Computed values

| Compound | Symmetry | Case | Method | Remark | Result | experiment |
|---|---|---|---|---|---|---|
| Al4GaN5 | Immm | - | hybrid DFT (HSE06) | - | theoretical smallest direct gap 4.838 eV | - |
| In6AsP2Sb3 | C2/m | - | DFT (r2SCAN) | - | volume 24.8 Å³ per atom | - |
| Be4O3Se | P-43m | - | hybrid DFT (HSE06) | - | theoretical band gap 2.68 eV | - |
| ilmenite-type zinc tin trioxide | R-3 | uniaxially strained by +3.6% along [0001] | HISS | without LO-TO splitting | top optical phonon 670 cm⁻¹ | - |
| AgLa2Sn3 | Cm | - | SG4 | - | density of states within about 0.2 eV of the Fermi level 0.568 states/eV per atom | - |
| Pd2Ti3Zr | Amm2 | - | DFT (r2SCAN) | - | mean distance from Ti to its 14 nearest neighbours 2.997 Å | - |
| Sn7Ge6PbSi2 | Pm | - | DFT (LDA) | - | volume 27.0 Å³ per atom | - |
| Cd4Te5Zn | R3m | - | DFT-PBEsol | without LO-TO splitting | top optical phonon 182 cm⁻¹ | - |
| RbKCl2 | Fm-3m | - | DFT-PBEsol | - | volume 27.8 Å³ per atom | - |
| As3BaW | C2/m | - | DFT (r2SCAN) | without LO-TO splitting | top optical phonon 284 cm⁻¹ | - |
| IrMo2Si3 | P4/mmm | - | HSEsol | - | density of states within about 0.2 eV of the Fermi level 0.511 states/eV per atom | - |
| AuGeHf4N2 | P-6m2 | - | DFT-PBEsol | - | elastic constant C33 323.2 GPa; elastic constant C44 102.8 GPa; Poisson's ratio (Hill average) 0.293; longitudinal speed of sound in a polycrystal 4.728 km/s; transverse speed of sound in a polycrystal 2.559 km/s; elastic Debye temperature 343.2 K | - |
| AlIn3S2Sn2 | C2 | - | revTPSS | doubtful: the gap is so narrow that the bands may be crossed or inverted | theoretical smallest direct gap 0.208 eV | - |
| HgTe5Zn4 | Imm2 | - | DFT (r2SCAN) | - | volume 29.8 Å³ per atom | - |
| YBiO3 | R-3 | - | TASK | - | theoretical band gap 4.13 eV | YBiO3 (defective fluorite-type cubic, Fm-3m): smallest direct gap 3.6 eV (film, spectroscopic ellipsometry and optical transmission) |
| Al2BIr6 | Fm-3m | - | HSEsol+SOC | - | theoretical band gap 0.00 eV | - |
| N4Nb3Ru | P-3m1 | - | DFT-PBEsol | - | elastic constant C33 751.8 GPa; elastic constant C44 201.1 GPa; Poisson's ratio (Hill average) 0.287; longitudinal speed of sound in a polycrystal 7.983 km/s; transverse speed of sound in a polycrystal 4.362 km/s; elastic Debye temperature 663.7 K | - |
| TiSi4C5 | I-4 | +3.6% biaxial strain in the (001) plane | MS0 | - | theoretical band gap 2.25 eV | - |
| tungstenite (tungsten(IV) sulfide) | P6_3/mmc | uniaxially strained by -1% along [1-100] | optB86b-vdW | - | energy relative to the unstrained cell 1.374 meV/atom; uniaxial stress, positive in tension -2.379 GPa | - |
| Co2Ge2Zn | P-3m1 | - | DFT (r2SCAN) | - | lowest optical phonon at the zone centre (negative if imaginary) 136.0 cm⁻¹ | - |
| antiperovskite Ca3OSn | Pm-3m | uniaxially strained by -1.5% along [111] | GAM | - | volume 23.3 Å³ per atom | unstrained Ca3OSn (Pm-3m): volume 22.59 Å³/atom (diffraction) |
| SrSc2O4 (strontium scandate) | Ama2 | - | HISS | - | theoretical band gap 5.72 eV | - |
| zinc-blende gallium monoarsenide | F-43m | under +4.5% shear between [001] and [110] | PET-OMAD-S (machine-learned potential) | - | energy relative to the unstrained cell 7.152 meV/atom; shear stress 2.226 GPa | - |
| CO8Si3 | C2 | - | DFT (r2SCAN) | - | bulk modulus 64 GPa | - |
| MoRu3 | Pmm2 | - | DFT (r2SCAN) | - | energy of formation -0.02 eV per atom | - |
| As4Ga2In3P | Cm | - | MACE-MPA-0 (machine-learned potential) | - | volume 26.6 Å³ per atom | - |
| AgAlS2 (silver thioaluminate) | P3m1 | -0.5% isotropic strain within the (10-10) plane | r²SCAN+D3(BJ) | - | energy relative to the unstrained cell 0.518 meV/atom; mean in-plane stress, positive in tension -0.927 GPa | - |
| InScZr | I4mm | - | MACE-MPA-0 (machine-learned potential) | doubtful: it relaxed to a cell whose proportions differ from the given one's by over 8% | elastic constant C44 70.90 GPa; Poisson's ratio (Hill average) 0.283; longitudinal speed of sound in a polycrystal 4.638 km/s; transverse speed of sound in a polycrystal 2.551 km/s; elastic Debye temperature 298.7 K | - |
| CMg2OSc6 | Fm-3m | - | DFT-PBEsol | doubtful | electron-phonon coupling constant λ 0.394; electrons' mean free path at 300 K 4.276 nm | - |
| C5Ta2W3 | Amm2 | - | DFT (r2SCAN) | - | resistivity at 300 K 32.2 μΩ cm | - |
| IrMoNbRu | Pmmm | - | sX-LDA | - | density of states within about 0.2 eV of the Fermi level 0.754 states/eV per atom; mean Fermi velocity 7.209 10⁵ m/s | - |
| CaNb2O6 (calcium metaniobate) | C2/m | -1% isotropic strain within the (001) plane | HSEsol | - | theoretical band gap 5.36 eV | - |